Computed values

Task: estimate the Boltzmann equation in r²SCAN+U result for TiTaVO6 (I41md) (remark: without scattering by spins).
Answer: average lattice thermal conductivity at 300 K (r2SCAN+U) 3.55 W/(m·K)

Q: What does r²SCAN+rVV10 give for a (011) slab of BiSb3O6 (P2_1, no. 4)?
A: The surface energy per unit area is 0.32 J/m².

Q: What does DFT (r2SCAN) give for Ta16B15 (C2, no. 5)?
A: The volume is 11.6 A^3/atom.

Task: estimate the r²SCANh result for ordered Cd0.5Zn0.5As2 (F222, no. 22).
Answer: computed E_g 1.18 eV

Q: What does HSEsol give for Ir2SiSb2Te (P2_1, no. 4)?
A: The formation energy per atom is -0.58 eV/atom.

Task: estimate the r²SCAN+U result for CuMg9O10 (C2/m, no. 12).
Answer: formation energy per atom -2.80 eV/atom

Task: estimate the r²SCAN+U result for Cu3Co2RhO6 (C2/m, no. 12).
Answer: bulk elastic modulus 192 GPa

Task: estimate the DFT (r2SCAN) result for YNb3O6 (R32, no. 155).
Answer: magnetic moment 0.00 μ_B/atom

Q: What does DFT (r2SCAN) give for Ac2O3 (actinium oxide) (Cmcm, no. 63)?
A: The crystal density is 9.04 g cm⁻³, the decomposition energy ΔE_d (compound minus competing phases) is 17 meV/atom and the energy of cohesion is 6.69 eV/atom.
As measured, Ac2O3 (hexagonal, P-3m1) has a density of 9.19 g/cm³ (293 K).

Task: estimate the DFT (r2SCAN) result for YScTe2Se2 (P-1, no. 2).
Answer: shear modulus G 25 GPa and Young's modulus E 63 GPa

Task: estimate the hybrid DFT (HSE06) result for Si2TeS3 (P21).
Answer: computed E_g 3.02 eV

Task: estimate the a model fitted to full electron-phonon transport (PBEsol, on bands fitted to HSE06's) result for Be2Si2C3 (I-4m2) (carriers: electrons).
Answer: n-type PF_max (averaged over directions, model fitted to full electron-phonon matrix elements) 65 μW/(cm K²)

Q: What does r²SCAN+U give for AgCuRh2O4 (R-3m, no. 166)?
A: The magnetic moment is 0.00 μ_B/atom.

Task: estimate the AMSET without the carriers' screening of phonons (r²SCAN's bands fitted to HSE06's, with spin-orbit coupling) result for AgCd2GaTe4 (I-42m, no. 121) (temperature: 300, bands: hse06, carriers: electrons, doping: 19).
Answer: AMSET-calculated electron mobility μ_e at 300 K 767 cm²/(V s), second-best-axis μ_n at 300 K computed with AMSET 747 cm²/(V s), polar optical phonon (POP) fraction of intrinsic electron scattering at 300 K 96 %, Fröhlich scattering rate for electrons in the pristine material at 300 K 20.7 per ps, electron mobility at n = 10¹⁹ cm⁻³ and 300 K (AMSET) 361 cm²/(V s) and n-type electrical conductivity from AMSET at a carrier density of 10¹⁹ cm⁻³ and T = 300 K 578 S/cm

Q: What does DFT (r2SCAN) give for a (101) slab of Ag2Zn3ThTe2O12 (I4_1/acd, no. 142) (remark: perhaps lowered by a distortion)?
A: The surface energy per unit area is 0.97 J/m².

Task: estimate the r²SCAN+rVV10 result for InGa2Se4 (Cc, no. 9).
Answer: computed minimum vertical gap between the valence and conduction bands 2.03 eV

Q: What does DFT (r2SCAN) give for NiTe2 (nickel ditelluride) (Pnma, no. 62)?
A: The bulk elastic modulus is 62 GPa.
Measurements on NiTe2 (P-3m1) find a bulk modulus of 53.3 GPa (synchrotron powder XRD at room temperature).

Task: estimate the PBE0 result for SrAl4SnTe8 (C2, no. 5).
Answer: computed E_g 2.76 eV

Task: estimate the DFT (r2SCAN) result for TmOs2Si2 (I4/mmm, no. 139).
Answer: formation energy per atom -0.78 eV/atom

Task: estimate the DFT (PBEsol) result for a (0001) slab of TlAu3S2 (P-3m1, no. 164).
Answer: surface energy per unit area 0.09 J/m²

Q: What does r²SCAN with the coupling to phonons give for Zr3Al2 (P4_2/mnm, no. 136) (spin-orbit: if heavy)?
A: The linear specific heat coefficient γ_el (r2SCAN, incl. any SOC correction) is 27.81 mJ/(mol K²).

Task: estimate the DFT (r2SCAN) result for the (111) surface of Cu3Ge (I4/mmm).
Answer: workfunction 4.65 eV
When Cu3Ge (ε1, orthorhombic, Pmmn) is measured, the work function is 4.47 eV (film, epitaxial on c-plane sapphire, average, calibrated against HOPG, KPFM).

Task: estimate the DFT (r2SCAN) result for a (101) slab of InO (indium monoxide) (I4/mmm, no. 139).
Answer: surface energy per unit area 0.68 J/m²

Task: estimate the HSEsol result for BeHgGeSiAs4 (I-4, no. 82).
Answer: formation energy per atom -0.13 eV/atom